DFT results

CeRh6Si4 (P-6m2) | PBEsol with the coupling to phonons | Sommerfeld coefficient 12.08 mJ/(mol K²)
SrS2 (strontium disulfide) (P4/mbm) | DFT (r2SCAN) | calculated energy gap 1.50 eV [experiment: SrS2 (C2/c): band gap = 2.47 eV (nanostructure, diffuse reflectance)]